Calculated properties

Calculations on Ag2BiBr4Cl2Na (P1) with r²SCAN yield an average high-frequency dielectric constant of 4.093 and a n_∞ (orientational average) of 2.023.
Calculations on LaCu2Si (R-3m) with GGA-PBEsol yield a lowest zone-centre optic mode frequency (negative when imaginary) of 111.8 cm⁻¹.
With PET-MAD-S 1.6 (machine-learned potential), we obtain for NiAs-type AlAs (P63/mmc) (biaxially strained by +1.2% in the (0001) plane) (remark: without LO-TO splitting) a highest Γ-point phonon frequency of 392 cm⁻¹. Experimentally, unstrained AlAs (zinc blende, F-43m) has a highest zone-centre phonon of 363 cm⁻¹ (Raman).
Calculations on Cd3N2 (C2/m) (on the lattice of Ca3N2) with HSE yield a computed band gap of 0.00 eV.
With GGA-PBEsol, we obtain for Ta3Mn (P4/mmm) (remark: without LO-TO splitting) a highest Γ-point phonon frequency of 262 cm⁻¹.
Calculations on MoTa3W2 (Cmmm) with PET-OMat-S (machine-learned potential) yield an incompressibility of 232 GPa.
Calculations on Al3BSb4 (R3m) (at 0.5 gigapascals) with GGA-PBEsol yield an electronic density of states near the Fermi level (within about 0.2 eV) of 0.035 states/eV per atom.
With r²SCAN, we obtain for KO2Sb (C2/c) a lowest zone-centre optic mode frequency (negative when imaginary) of 67.13 cm⁻¹, a Tr(κ_L)/3 at 300 K of 1.950 W/m-K and a mean phonon thermal conductivity κ_ph at 300 K, excluding phonon-isotope scattering of 1.954 W/m-K.
With OFR2, we obtain for Mg2SSe4Zn3 (R3m) an average volume per atom of 22.9 Å³ per atom.
Calculations on VCrC (P3m1) with GGA-PBEsol yield an average volume per atom of 10.0 Å³ per atom.
Calculations on AuCl (I41/amd) (+3% (001) biaxial strain, out-of-plane dimension fixed) with SCAN yield a computed minimum direct band gap of 2.090 eV.
With r2SCAN+rVV10, we obtain for H6In2Ti (C2/m) an average volume per atom of 10.5 Å³ per atom.
Calculations on LiNbO3-type LiO3Ta (biaxially strained by +3% in the (0001) plane) with vdW-DF-cx yield a computed band gap of 3.52 eV. In experiments on unstrained LiO3Ta (R3c), the band gap is 4.7 eV.
With PET-OMAD-S+D3(BJ) (machine-learned potential), we obtain for N3Cl (Cmc21) (remark: doubtful: it relaxed to a cell whose proportions differ from the given one's by over 8%) an average volume per atom of 16.5 Å³ per atom.
Calculations on BaCa4Sn4Sr3 (Pm) with GGA-PBEsol yield an E_f of -0.72 eV atom⁻¹.
With r²SCAN, we obtain for wurtzite GaN (P63mc) (+3% biaxial strain in the (11-20) plane) a computed band gap of 1.80 eV. As measured, unstrained GaN (P63mc) has a band gap of 3.36 eV (300 K, direct).
With DSH, we obtain for CsF5RbSb (Amm2) a computed band gap of 8.56 eV.
With GGA-PBEsol, we obtain for CFeMgNi2 (P4/mmm) (uniaxial [100] strain of -1%) a lowest zone-centre optic mode frequency (negative when imaginary) of 108.6 cm⁻¹.
Calculations on BaSiZn2 (R-3m) with GGA-PBEsol yield an elastic stiffness constant C13 of 28.88 GPa, an elastic stiffness constant C33 of 65.84 GPa, an elastic stiffness constant C44 of 25.34 GPa, a ħω_p (directional average) of 4.790 eV, a Drude ħω_p (ab-plane component) of 5.013 eV and a Drude plasma frequency for light polarized along c of 4.310 eV.
Calculations on hcp Co (uniaxial [1-100] strain of +1%) with GGA-PBEsol yield a lowest zone-centre optic mode frequency (negative when imaginary) of 162.0 cm⁻¹.
Calculations on Al2CuMo (P4/mmm) with PBEsol+DMFT yield a highest long-lived on-site d-electron moment in the paramagnetic (PM) phase of 0.350 μB, a max. d-shell μ_inst of 1.719 μB and an effective mass enhancement of 1.334.
Calculations on AlMgSr2 (R3m) with HSE yield a computed band gap of 0.00 eV.
With r²SCAN, we obtain for zeta′-Au5Sn a lowest zone-centre optic mode frequency (negative when imaginary) of 33.80 cm⁻¹.
With GGA-PBEsol, we obtain for Mo2PdIr5 (Amm2) a longitudinal sound speed in the polycrystalline material of 5.620 km s⁻¹, a polycrystalline shear wave velocity of 3.069 km s⁻¹ and a Debye characteristic temperature from elastic data of 420.2 K.
With vdW-DF, we obtain for Nb2PtV (P42/mmc) an electronic density of states near the Fermi level (within about 0.2 eV) of 1.288 states/eV per atom, a spin polarization around the Fermi energy of 19.27 % and a maximum local spin moment of 0.481 μB.
Calculations on CuHfZnZr (P4mm) with r2SCAN+SOC yield an E_f of -0.18 eV atom⁻¹.
With r²SCAN, we obtain for Co4Ga2InMn (Pmmm) (remark: doubtful) a total magnetic moment per atom of 0.64 Bohr magnetons per atom.
Calculations on CuNi2PdSc4 (R-3m) with r²SCAN (remark: without LO-TO splitting) yield a highest Γ-point phonon frequency of 259 cm⁻¹.
With LDA, we obtain for Ge2Se3Sr (P-3m1) a computed band gap of 0.70 eV.
With PET-OMat-S (machine-learned potential), we obtain for θ-Al2Cu (I4/mcm) an average volume per atom of 14.9 Å³ per atom. Experiment gives it a volume of 14.96 Å³/atom (diffraction).
Calculations on SiTe (Cmc21) with rev-vdW-DF2 yield an average volume per atom of 28.4 Å³ per atom.
Calculations on IrMo4Nb2Pt (Pmmm) with GGA-PBEsol yield an electronic density of states near the Fermi level (within about 0.2 eV) of 1.146 states/eV per atom, a VRH shear modulus G of 98.64 GPa, a Young's modulus (Voigt–Reuss–Hill average) of 264.0 GPa, a Poisson's ratio (Voigt–Reuss–Hill average) of 0.338, a longitudinal sound speed in the polycrystalline material of 5.643 km s⁻¹ and a polycrystalline shear wave velocity of 2.789 km s⁻¹.